First-principles data

formula & space group & case & functional & remark & result & experiment \\
\hline
AlB2-type ZrB$_{2}$ & - & neutral native B interstitial, 24-atom host supercell & PBE & - & largest displacement magnitude among host-lattice atoms 0.705 Å & - \\
Hf$_{2}$TiVO$_{8}$ & Pm & In at the Hf position (site 2 of 2), 1 of 4 replaced & PBE & doubtful & relative variation of the volume per atom -0.739 % & - \\
TiNb$_{2}$Al$_{9}$ & C2/m & neutral Nb vacancy, 36-atom host supercell, chemical potentials taken from the elemental phases & AM05 & doubtful: it includes the strain energy of another functional's geometry & energy of formation 2.81 eV & - \\
zinc-blende GaP & - & - & PET-OMAD-S (machine-learned potential) & - & mean atomic volume 20.1 Å3/atom & volume = 20.24 Å³/atom (diffraction) \\
Al$_{5}$P$_{3}$As$_{2}$ & R3m & - & PBEsol & - & electron effective mass 0.31 m_e & - \\
Mg$_{3}$Ru$_{2}$ & P4$_{1}$32 & (001)-oriented surface, t$_{film}$ = 5.2 Å & PBEsol & - & nearest-neighbor distance averaged over all atoms 2.596 Å; distance between the top and bottom atomic planes of the slab 4.770 Å; shortest interatomic distance 2.381 Å & - \\
ferroelectric LiTaO$_{3}$ & R3c & neutral native Li interstitial, 40-atom host supercell & PBE & - & largest displacement magnitude among host-lattice atoms 0.487 Å & - \\
RuO$_{2}$ & P4$_{2}$/mnm & (001)-oriented surface, t$_{film}$ = 4.6 Å & PBE & - & density of electronic states g(E) within roughly 0.2 eV on either side of the Fermi level 0.663 states/eV per atom & - \\